At the r2SCAN level, Y$_{8}$Sc$_{7}$MoO$_{24}$(11$\bar{1}$) surface (No. 2) shows a surface energy of 1.56 J/m2. At the r2SCAN fit to orders level, orthorhombic perovskite SrRuO$_{3}$ (transition: Curie) shows a mean-field Curie temperature by the fit to orders of 787 K, a Curie-Weiss temperature by the fit to orders of 787 K, a magnon bandwidth by the fit to orders of 371 meV and a spin-wave stiffness by the fit to orders of 566 meV Å². Experimentally, SrRuO3 (Pnma) has a Curie-Weiss temperature of 164 K (polycrystal, Curie-Weiss fit) and a spin stiffness of 94.2 meV Å² (at 10 K, by inelastic neutron scattering, on coaligned single crystals). According to an optimally tuned hybrid (PBE-based), Tl$_{2}$TeO$_{3}$ (No. 14) has a tuned share of exact exchange at short range of 20.3 % and a spread of the Wannier function that it's tuned on of 1.28 Å². At the HSE06 level, RaNb$_{2}$O$_{6}$ (No. 55) shows a calculated band gap of 4.05 eV. At the r2SCANh level, Pb$_{15}$TaTe$_{24}$ (No. 1) shows a calculated band gap of 0.90 eV. According to HSE06, Al$_{48}$Ge$_{11}$SiO$_{96}$ (No. 12) has a calculated band gap with spin-orbit coupling of 5.96 eV. At the r2SCAN+rVV10 level, Li$_{8}$As$_{2}$Se (No. 71) shows a net moment of 0.00 μB/atom. According to r2SCAN, from the Fermi surface, TcAl6 (Cmcm) has a mean plasma frequency of 3.27 eV. According to r2SCAN, chalcopyrite CuGaSe2 (I-42d) has an electronic permittivity by r2SCAN of 9.45. In the lab, it shows an electronic permittivity of 7.3 (298 K, from refractive index squared). At the r2SCAN level, Nb$_{5}$Ge$_{3}$B (No. 193) shows a density of 8.32 g/cm³, an energy above competing phases of -10 meV/atom, a cohesive energy of 6.17 eV/atom and a states at Fermi level of 0.49 per eV per atom. According to r2SCAN0, Zn$_{8}$GaTi$_{7}$F$_{48}$ (No. 148) has a volume of 12.9 Å³/atom. At the r2SCAN level, the (20-21) surface of Ti3Al (P63/mmc) shows a surface energy of 2.12 J/m2.